Calculated properties

Q: What does r2SCAN give for the (110) surface of Ba2YNbO6 (space group Fm-3m) (11.9 Å film)?
A: The average nearest-neighbour interatomic distance is 2.156 Å, the film thickness (nucleus to nucleus) is 11.36 Å and the minimum interatomic distance is 1.833 Å.

Q: What does PBEsol give for a sheet of TiSnSe4 (space group P2/m, No. 10) (N = 2 layers)?
A: The vacuum work function is 5.78 eV.

Q: What does PBE0@PBE give for Na2Te(010) surface (space group Pnma, No. 62) (9.6 Å slab)?
A: The conduction band minimum below the vacuum level is 2.09 eV.

Q: What does EAM (force field) give for the (101) surface of L10 CoPt (space group P4/mmm) (6.5 Å film)?
A: The E_surf is 2.41 J m⁻².

Q: What does PBEsol give for a Zn dopant on an Al site in ordered CuGa0.5Al0.5O2 (space group P-3m1, No. 164) (biaxial ε∥ = -1.2% on (0001), doping level 1/4) (remark: doubtful)?
A: The theoretical largest Eg near the Fermi energy is 1.286 eV.
When undoped CuGa0.5Al0.5O2 (alloy, R-3m) is measured, the band gap is 2.84 eV (optical absorption).

Task: estimate the PBE result for Y2ScNbO7 (space group Cm).
Answer: theoretical Eg 4.19 eV

Q: What does r2SCAN give for pyrite-type PtBi2 (space group Pa-3, No. 205) (remark: doubtful: it includes the strain energy of another functional's geometry)?
A: The formation energy is -0.26 eV per atom.

Task: estimate the HSE03 result for zinc-blende AlP(110) surface (17.4 Å slab).
Answer: ionization potential 6.06 eV

Task: estimate the r2SCAN result for LuAu2In (space group Fm-3m).
Answer: density of electronic states g(E) within roughly 0.2 eV on either side of the Fermi level 0.397 states/eV per atom and Fermi-surface average of vF 9.455 10⁵ m/s

Q: What does SevenNet-l3i5 (machine-learned potential) give for ordered Sn0.25Ge0.75S1.25Se0.75 (space group Cm, No. 8)?
A: The bulk modulus B0 is 37 GPa.

Q: What does PW91 give for Pd(111) surface (13.4 Å slab)?
A: The vacuum work function is 5.35 eV.
Experimentally, the (111) surface of Pd (Fm-3m) has a work function of 5.9 eV ((111) face).

Q: What does HSE06@PBE give for GeSiN2O(100) surface (space group P21, No. 4) (9.7 Å slab)?
A: The ionization potential is 7.73 eV.

Task: estimate the LDA result for a sheet of TlF-II (N = 2 layers).
Answer: conduction band minimum below the vacuum level 2.83 eV

Q: What does PET-OMat-S (machine-learned potential) give for AlCu(100) surface (space group C2/m, No. 12) (8.6 Å slab)?
A: The E_surf is 0.77 J m⁻².

Q: What does r2SCAN give for LaCuOS(100) surface (space group P4/nmm, No. 129) (7.9 Å slab)?
A: The E_surf is 0.84 J m⁻².

Q: What does PBE+D3(BJ) give for Al4B4N4As3P (space group P-6m2) (remark: doubtful)?
A: The Voigt–Reuss–Hill shear modulus is 48.40 GPa, the E_VRH is 120.9 GPa, the C11 is 417.2 GPa, the C12 is 151.6 GPa, the C13 is 1.63 GPa and the C33 is 32.51 GPa.

Task: estimate the HSEsol result for Cu2O(111) surface (space group Pn-3m, No. 224) (7.3 Å slab).
Answer: ionization potential 5.87 eV
Experiment gives it an ionisation energy of 5.78 eV ((111) face, 90 K, 6 eV laser photoemission).

Q: What does LDA give for PbSnSSe(11-20) surface (space group R3m, No. 160) (8.5 Å slab) (remark: doubtful: it includes the strain energy of another functional's geometry)?
A: The E_surf is 0.38 J m⁻².

Task: estimate the HSEsol result for InAlO3(11-20) surface (space group R3m, No. 160) (8.2 Å slab).
Answer: theoretical direct band gap 2.872 eV

Q: What does PBE give for the (10-10) surface of Cd6S3TeSe2 (space group P31m) (6.5 Å film)?
A: The E_surf is 0.27 J m⁻².

Q: What does PBEsol give for cubic BaZrO3 (space group Pm-3m)?
A: The theoretical Eg is 3.13 eV.
When it is measured, the band gap is 5.0 eV (perovskite, powder, optical spectroscopy).

Task: estimate the PBE result for WC-type NbN(11-20) surface (space group P-6m2, No. 187) (5.9 Å slab).
Answer: average nearest-neighbour interatomic distance 2.119 Å, film thickness (nucleus to nucleus) 4.231 Å and minimum interatomic distance 2.058 Å

Task: estimate the AM05 result for an Y dopant on a Ba site in Ba2H3NO6 (space group P-62m, No. 189) (substituted fraction x = 1/4).
Answer: cell spin magnetic moment 1 μB and largest single-site spin moment (m_max) 0.170 μB

Q: What does PBEsol give for neutral Mn on the Bi site in a sheet of MnBi2Te4 (28-atom simulation cell)?
A: The theoretical E_LUMO − E_HOMO is 0.000 eV.